Calculated properties

BaNi2F6 (space group P-31m) was studied in r²SCAN+U, where its formation energy per atom equals -2.93 eV atom⁻¹. Within r²SCAN, Zr8Tc (space group C2/m) is found to have a formation energy per atom of -0.09 eV atom⁻¹. Hf2AlC MAX phase was studied in PBEsol, where its formation energy per atom equals -0.73 eV atom⁻¹. Within r²SCAN, Ca3ErO4 (space group Pm-3m) is found to have a formation energy per atom of -3.15 eV atom⁻¹. Mg23Sb3N3 (space group P4mm) was studied in r²SCAN, where its formation energy per atom equals -0.36 eV atom⁻¹. Within r²SCAN, RuPtAl2 (space group P4/mmm) is found to have a formation energy per atom of -1.01 eV atom⁻¹. ScAsTe (space group Pnma) was studied in r²SCAN, where its formation energy per atom equals -1.10 eV atom⁻¹. Within r²SCAN, Sr3SnS4 (space group R-3m) is found to have a formation energy per atom of -1.92 eV atom⁻¹. NiPtO4 (space group Cmmm) was studied in r²SCAN+U, where its formation energy per atom equals -0.74 eV atom⁻¹. Within r²SCAN, TaNb6Al (space group Pm-3) is found to have a formation energy per atom of -0.14 eV atom⁻¹. Ti3GaC2 MAX phase was studied in r²SCAN, where its formation energy per atom equals -0.93 eV atom⁻¹. Within r²SCAN+rVV10, (NO)(BF3)(B2F7) (space group P1) is found to have a formation energy per atom of -2.57 eV atom⁻¹. Within r²SCAN, Mg4Cu20CdZn15 (space group R-3m) is found to have a formation energy per atom of -0.07 eV atom⁻¹. Within r²SCAN, Sc2B2Se (space group P-6m2) is found to have a formation energy per atom of -1.15 eV atom⁻¹. Within r²SCAN+rVV10, MgTlSb (space group P4/nmm) is found to have a formation energy per atom of -0.29 eV atom⁻¹. CoMn5S4 (space group Pmm2) was studied in r²SCAN, where its formation energy per atom equals -0.80 eV atom⁻¹. Sc2V11Ni3 (space group P4/mmm) was studied in PBEsol, where its formation energy per atom equals -0.13 eV atom⁻¹. Within PBEsol, Ti2CdC MAX phase is found to have a formation energy per atom of -0.60 eV atom⁻¹. Within HSE06, Pr3Yb3(BO3)5 (space group P63mc) is found to have a formation energy per atom of -3.04 eV atom⁻¹. Ca2Y6SbSe7 (space group Fm-3m) was studied in r²SCAN, where its formation energy per atom equals -2.00 eV atom⁻¹. Within r²SCAN, LiLuNi2Zn2 (space group Cmmm) is found to have a formation energy per atom of -0.29 eV atom⁻¹. Sr3Pd (space group Pnma) was studied in r²SCAN, where its formation energy per atom equals -0.35 eV atom⁻¹. Measurements on In2O3 (Ia-3) find a formation enthalpy of -925.8 kJ/mol (298 K, Kubaschewski thermochemical tables). Within r²SCANh, bixbyite In2O3 (space group Ia-3) is found to have a formation energy per atom of -1.85 eV atom⁻¹. Ti2InC (space group P63/mmc) was studied in r²SCAN, where its formation energy per atom equals -0.79 eV atom⁻¹. Within r²SCAN+U, RuWO4 (space group P21212) is found to have a formation energy per atom of -1.75 eV atom⁻¹. Lu2GeO5 (space group C2/c) was studied in r²SCAN, where its formation energy per atom equals -3.14 eV atom⁻¹. Within r²SCAN, CaIrAl (space group Pnma) is found to have a formation energy per atom of -0.73 eV atom⁻¹. Within r²SCAN+U, Fe2TaO5 (space group P-1) is found to have a formation energy per atom of -2.28 eV atom⁻¹. Within r²SCAN, RbNaHgSnTe4 (space group C2) is found to have a formation energy per atom of -0.62 eV atom⁻¹. Within r²SCAN, Sr3Hg3Sb4 (space group I-43d) is found to have a formation energy per atom of -0.71 eV atom⁻¹. Within r²SCAN, α-CsSb is found to have a formation energy per atom of -0.62 eV atom⁻¹. ordered In0.8Al0.2 (space group I4/m) was studied in r²SCAN+rVV10, where its formation energy per atom equals 0.11 eV atom⁻¹.